Computed values

GGA-PBEsol predicts that VSn2Se6 (space group P-31m) (remark: doubtful: it includes the strain energy of another functional's geometry) has a formation energy of -0.4 eV/atom.
HSE06 hybrid DFT gives the (1 0 1) surface plane of α-cristobalite silicon dioxide (space group #92) (4.1 Å thick layer) (remark: doubtful) a theoretical smallest direct gap of 7.284 eV. As measured, bulk SiO2 (P42/mnm) has an optical gap of 8.75 eV (single crystal, 290 K, optical absorption threshold).
HSE06 hybrid DFT predicts that SrRbCl₃ (space group #127) has a density of 2.687 g/cm³, a mean distance to the nearest neighbour of 2.981 Å, a lattice constant a of 7.771 Å, a lattice constant c of 5.719 Å and a mean distance from Rb to its 8 nearest neighbours of 3.661 Å.
HSE06 hybrid DFT gives the (10-10) surface of AgAlO2 (space group P63/mmc) (5.0 Å film) an ionization potential of 5.7 eV.